First-principles data

We ran r²SCAN on LiAlS2 (I-42d) and found that its cell volume per atom is 20 A^3/atom.
We ran r²SCAN on orthorhombic LiGa₂ (Imma, No. 74) and found that its cell volume per atom is 17 A^3/atom.
We ran r²SCAN on orthorhombic Ag₂SrSiSe₄ (I222, No. 23) and found that its cell volume per atom is 25 A^3/atom.
When tetragonal HfNb₂ (I4/mmm, No. 139) is calculated with r²SCAN, the cell volume per atom is 19 A^3/atom.
When rhombohedral Th₂SnPo (R3m, No. 160) is calculated with r²SCAN, the cell volume per atom is 34 A^3/atom.
When Pd3In (P4/mmm) is calculated with LDA, the cell volume per atom is 15 A^3/atom.
When rhombohedral ScReC₂ (R3m, No. 160) is calculated with r²SCAN, the cell volume per atom is 11 A^3/atom.
We ran r²SCAN on orthorhombic Zr₆OsPb₂ (Cmcm, No. 63) and found that its cell volume per atom is 23 A^3/atom.
We ran r²SCAN on tetragonal YTiO₃Cl (P4/nmm, No. 129) and found that its cell volume per atom is 14 A^3/atom.
We ran r²SCAN+rVV10 on Ho2CuSb4 (P42/nmc) and found that its cell volume per atom is 25 A^3/atom.
When monoclinic BiHg₂BeF₇ (Pc, No. 7) is calculated with HSE06, the cell volume per atom is 17 A^3/atom.
When orthorhombic Lu₇Pd₂Te₂ (Imm2, No. 44) is calculated with r²SCAN, the cell volume per atom is 25 A^3/atom. When it is measured, the volume is 25.34 Å³/atom (diffraction).
We ran r²SCAN on tetragonal Li₇Lu₂Ir₃ (P4/mmm, No. 123) and found that its cell volume per atom is 18 A^3/atom.
We ran r²SCAN+rVV10 on orthorhombic V₂O₅ (Cmm2, No. 35) and found that its cell volume per atom is 12 A^3/atom. Measurements on V2O5 (Pmmn) find a volume of 12.91 Å³/atom (diffraction).
We ran r²SCAN on tetragonal CaSn₄ (I4/m, No. 87) and found that its cell volume per atom is 28 A^3/atom.
When hexagonal Ca₃CrN₃ (P6₃/m, No. 176) is calculated with r²SCAN+rVV10, the cell volume per atom is 16 A^3/atom. Measurements on Ca3CrN3 (Cmcm) find a volume of 15.72 Å³/atom (diffraction).